DFT results

[r²SCAN] HfTi5C4 (P3m1): lattice parameter along the a axis = 3.102 Å, lattice constant c = 15.32 Å, calculated density = 6.060 g/cc, mean distance to the closest neighbouring atom = 2.116 Å, min. Ti–1NN distance = 2.068 Å, distance from titanium to the furthest atom in its first coordination sphere = 2.219 Å
[HSE] Mg2HfZrN4 (P2/m), biaxially strained by -2% in the (001) plane: lattice parameter along the a axis = 5.327 Å, lattice constant b = 3.129 Å, lattice constant c = 5.549 Å, calculated density = 7.122 g/cc, mean distance to the closest neighbouring atom = 2.200 Å, min. Zr–1NN distance = 2.189 Å
[r²SCAN] CdAl2O4 (P2_1/m): lattice parameter along the a axis = 5.569 Å, lattice constant b = 3.716 Å, lattice constant c = 7.020 Å, calculated density = 5.343 g/cc, mean distance to the closest neighbouring atom = 1.937 Å, interaxial angle β in the conventional cell = 99.77 degrees
[GGA-PBEsol] Ti6Pb2O (P-3m1): lattice parameter along the a axis = 5.936 Å, lattice constant c = 4.760 Å, calculated density = 8.205 g/cc, mean distance to the closest neighbouring atom = 2.273 Å
[GGA-PBEsol] Fe2AsBr (R3m) (remark: not the ground state): lattice parameter along the a axis = 3.120 Å, lattice constant c = 23.55 Å, calculated density = 6.687 g/cc, mean distance to the closest neighbouring atom = 2.336 Å
[r²SCAN] Ba4Zn2PNAs2 (Pm), biaxially strained by -1% in the (001) plane: lattice parameter along the a axis = 7.272 Å, lattice constant b = 4.250 Å, lattice constant c = 9.635 Å, calculated density = 5.088 g/cc, mean distance to the closest neighbouring atom = 2.494 Å, min. N–1NN distance = 1.917 Å
[r2SCAN+D3(BJ)] C6H8N2O2 (P21/c), at 6 GPa: lattice parameter along the a axis = 3.525 Å, lattice constant b = 8.513 Å, lattice constant c = 8.385 Å, calculated density = 1.871 g/cc, mean distance to the closest neighbouring atom = 1.158 Å, min. C–1NN distance = 1.080 Å; vs experiment: C6H8N2O2 (P21/c): a = 3.997, b = 8.918, c = 8.925 Å (single crystal, 173 K, single-crystal X-ray diffraction, on the paper's own axes)
[r²SCAN] CoAl2Si2 (C2/m): lattice parameter along the a axis = 8.419 Å, lattice constant b = 3.670 Å, lattice constant c = 9.058 Å, calculated density = 4.036 g/cc, mean distance to the closest neighbouring atom = 2.345 Å, interaxial angle β in the conventional cell = 96.26 degrees
[HSE] RbPbBi (P63mc): lattice parameter along the a axis = 4.709 Å, lattice constant c = 13.44 Å, calculated density = 6.453 g/cc, mean distance to the closest neighbouring atom = 3.287 Å, min. Bi–1NN distance = 3.083 Å, distance from bismuth to the furthest atom in its first coordination sphere = 3.083 Å
[r²SCAN] Hg2Cd3S4Te (R3m), biaxially strained by +1.5% in the (10-10) plane: lattice parameter along the a axis = 4.224 Å, lattice constant c = 53.12 Å, calculated density = 5.941 g/cc, mean distance to the closest neighbouring atom = 2.588 Å, min. Hg–1NN distance = 2.553 Å, distance from mercury to the furthest atom in its first coordination sphere = 2.856 Å
[r²SCAN] orthorhombic BaSi2 (Pnma), -1.5% biaxial strain in the (010) plane: lattice parameter along the a axis = 8.906 Å, lattice constant b = 6.816 Å, lattice constant c = 11.42 Å, calculated density = 3.708 g/cc, mean distance to the closest neighbouring atom = 2.718 Å, min. Si–1NN distance = 2.378 Å; vs experiment: BaSi2 (Pnma): a = 8.92, b = 6.75, c = 11.57 Å (diffraction, on the paper's own axes); unstrained BaSi2 (orthorhombic BaSi2 type, Pnma): density = 3.68 g/cm³
[GGA-PBEsol] Pd2Au3In2 (C2/m): lattice parameter along the a axis = 8.765 Å, lattice constant b = 4.138 Å, lattice constant c = 6.732 Å, calculated density = 14.28 g/cc, mean distance to the closest neighbouring atom = 2.788 Å, interaxial angle β in the conventional cell = 100.1 degrees
[HSE06+D3] C2HCl5 (Pnma), at p = 1.5 GPa: lattice parameter along the a axis = 10.29 Å, lattice constant b = 10.26 Å, lattice constant c = 5.955 Å, calculated density = 2.136 g/cc, mean distance to the closest neighbouring atom = 1.559 Å, min. C–1NN distance = 1.089 Å
[r²SCAN] La3IrNi2Pb3 (P-62m), biaxially strained by -2.25% in the (0001) plane: lattice parameter along the a axis = 7.446 Å, lattice constant c = 4.314 Å, calculated density = 10.80 g/cc, mean distance to the closest neighbouring atom = 2.894 Å, min. Ir–1NN distance = 2.896 Å, distance from iridium to the furthest atom in its first coordination sphere = 3.053 Å
[r²SCAN] orthorhombic Bi2Se3 (Pnma), +0.75% [010] uniaxial strain: lattice parameter along the a axis = 12.31 Å, lattice constant b = 4.167 Å, lattice constant c = 11.60 Å, calculated density = 7.308 g/cc, mean distance to the closest neighbouring atom = 2.771 Å, min. Se–1NN distance = 2.713 Å; vs experiment: Bi2Se3 (Pnma): a = 11.83, b = 4.09, c = 11.62 Å (diffraction, on the paper's own axes); unstrained Bi2Se3 (R-3m): density = 7.66 g/cm³
[r²SCAN] Ta2NbW8 (C2/m), at 1.5 GPa: lattice parameter along the a axis = 16.31 Å, lattice constant b = 3.190 Å, lattice constant c = 7.162 Å, calculated density = 17.80 g/cc, mean distance to the closest neighbouring atom = 2.752 Å, min. W–1NN distance = 2.745 Å
[r²SCAN] In3Al2P3As2 (R3m), at 1 GPa: lattice parameter along the a axis = 4.087 Å, lattice constant c = 50.24 Å, calculated density = 4.395 g/cc, mean distance to the closest neighbouring atom = 2.472 Å, min. P–1NN distance = 2.347 Å, distance from phosphorus to the furthest atom in its first coordination sphere = 2.558 Å
[r²SCAN] Sr6LiMgIn4 (C2/m), -1% uniaxial strain along [100]: lattice parameter along the a axis = 11.50 Å, lattice constant b = 8.132 Å, lattice constant c = 9.224 Å, calculated density = 4.119 g/cc, mean distance to the closest neighbouring atom = 3.492 Å, min. In–1NN distance = 3.459 Å
[r²SCAN] Hf3GeO (Cmcm), +1.2% [100] uniaxial strain: lattice parameter along the a axis = 3.509 Å, lattice constant b = 10.91 Å, lattice constant c = 8.391 Å, calculated density = 12.90 g/cc, mean distance to the closest neighbouring atom = 2.359 Å, min. Ge–1NN distance = 2.700 Å
[HSE] Si2CN4 (Aea2), biaxially strained by -3% in the (010) plane: lattice parameter along the a axis = 5.321 Å, lattice constant b = 14.04 Å, lattice constant c = 4.712 Å, calculated density = 2.344 g/cc, mean distance to the closest neighbouring atom = 1.483 Å, min. Si–1NN distance = 1.689 Å; vs experiment: Si2CN4 (Aea2): a = 5.44, b = 13.58, c = 4.81 Å (powder, diffraction, on the paper's own axes)
[GGA-PBE] SmNdMn2Ni8 (Pmmm): lattice parameter along the a axis = 3.950 Å, lattice constant b = 5.033 Å, lattice constant c = 8.712 Å
[r2SCAN+rVV10] CO2 (P4_2/mnm), at p = 4 GPa: lattice parameter along the a axis = 3.883 Å, lattice constant c = 4.432 Å, calculated density = 2.187 g/cc, mean distance to the closest neighbouring atom = 1.158 Å, min. C–1NN distance = 1.158 Å, distance from carbon to the furthest atom in its first coordination sphere = 1.158 Å; vs experiment: CO2 (dry ice, Pa-3) at ambient pressure: density = 1.563 g/cm³
[r²SCAN] Hf5AlRh4 (P4/mmm), at p = 4.5 GPa: lattice parameter along the a axis = 3.322 Å, lattice constant c = 15.35 Å, calculated density = 13.04 g/cc, mean distance to the closest neighbouring atom = 2.792 Å, min. Al–1NN distance = 2.848 Å, distance from aluminum to the furthest atom in its first coordination sphere = 3.322 Å
[r²SCAN] CaCdCu4O6 (Pmm2): lattice parameter along the a axis = 4.032 Å, lattice constant b = 10.11 Å, lattice constant c = 3.540 Å, calculated density = 5.786 g/cc, mean distance to the closest neighbouring atom = 1.940 Å